DFT results

AlRh₂Ti (P4/mmm) by PET-MAD-S 1.6 (machine-learned potential) (remark: doubtful: it relaxed to a cell whose proportions differ from the given one's by over 8%) => c44 75.43 GPa, νH 0.372, polycrystalline longitudinal sound velocity 5.314 km/s, isotropic aggregate VS 2.402 km/s, elastic-constant Debye temperature TD 333.2 K
As₆Ga₇P (I4̄m2) by MACE-MPA-0 (machine-learned potential) => c44 47.42 GPa, νH 0.276, HV (empirical estimate) 5.373 GPa, polycrystalline longitudinal sound velocity 4.820 km/s, isotropic aggregate VS 2.682 km/s, elastic-constant Debye temperature TD 311.7 K
As₂CsF₈Rb (C2) by HSE => theoretical direct band gap 6.263 eV
Br₂ClInSr (P2₁/m) by GGA-PBEsol => static k value 12
Zn2Si (Fm-3m) by vdW-DF2 => average DOS within approximately ±0.2 eV of the Fermi level 0.273 states/eV per atom, Fermi velocity averaged over the Fermi surface 9.862 10⁵ m/s, shear modulus (VRH average) 13.26 GPa, Hill-averaged Young's modulus 36.05 GPa, c11 57.12 GPa, c12 35.53 GPa
AsCa₂LiNaP (Pmm2), superlattice with a 1 + 1 repeat by DFT-LDA (remark: doubtful) => electron effective mass m* 0.52 m_0
Cu2NiPt (P4/mmm) by MACE-MPA-0 (machine-learned potential) => E_form -0.1 eV atom⁻¹
BaMn₂Sb₂ (I4/mmm), +3% uniaxial deformation along [100] by DFT-LDA (remark: not the ground state) => average DOS within approximately ±0.2 eV of the Fermi level 1.046 states/eV per atom, spin polarisation in the vicinity of the Fermi level -36.86 %, highest spin magnetic moment among all atomic sites 3.173 Bohr magnetons; vs measured: BaMn2Sb2 (I4/mmm): ordered moment = 3.83 μB (for Mn, at 6 K, by neutron diffraction, on a single crystal)
Pb₇Te₈Zn (Pmmm) by PET-OMAD-S (machine-learned potential) => softest optical mode frequency at q = 0 (negative if unstable) -88.98 cm^-1
GaLa₂MgN (P4/mmm) by r²SCAN+D3(BJ)-ATM+SOC => volume 23 Å3/atom
Br₆CuHfLi (R3), shear strain of +1.5% between the [11̄00] and [0001] directions by rVV10 => strain energy per atom 0.107 meV/atom, τ 0.084 GPa
AsP₆Sb (R3) by DFT-LDA (remark: doubtful) => direction-averaged optical dielectric constant 19.76, directionally averaged long-wavelength refractive index 4.445